Computed values

rhombohedral Hf-W-Al compound Hf₂WAl₃ [R-3m, No. 166] by DFT-PBEsol -> volume per atom 17.2 Å³/atom
trigonal Pd-Ag compound Pd₇Ag₂ [P-31m, No. 162] by SevenNet-l3i5 (machine-learned potential) -> volume per atom 15.9 Å³/atom
monoclinic Pt-Sn compound Pt₃Sn₄ [C2/m, No. 12] by MACE-MPA-0 (machine-learned potential) -> volume per atom 21.8 Å³/atom
Be4SbAsN6 [Cm] by DFT-HSE06 -> volume per atom 9.1 Å³/atom
ZrWMoS6 [Cm] by HSE06+D3 -> volume per atom 19.3 Å³/atom
KRbU2O6 [Fm-3m] by PBEsol+U -> volume per atom 16.1 Å³/atom
orthorhombic O₄SbTl [Cmmm, No. 65] by DFT-r2SCAN -> volume per atom 13.2 Å³/atom
monoclinic CaMgF₄ (calcium magnesium fluoride) [C2/c, No. 15] by DFT-r2SCAN -> volume per atom 12.2 Å³/atom
AlB2-type B₂Mg [P6/mmm, No. 191] by r2SCAN+rVV10 -> volume per atom 9.5 Å³/atom [experimental value: volume = 9.68 Å³/atom (diffraction)]
hexagonal Mg-Zn compound Mg₄Zn₃ [P6₃/m, No. 176] by PET-OMat-S (machine-learned potential) -> volume per atom 18.8 Å³/atom
tetragonal La-Pd-Ag compound LaPd₅Ag₂ [I4/mmm, No. 139] by DFT-r2SCAN -> volume per atom 17.3 Å³/atom
monoclinic ordered Cd₀.₅Zn₀.₅S [Cm, No. 8] by DFT-PBEsol -> volume per atom 21.9 Å³/atom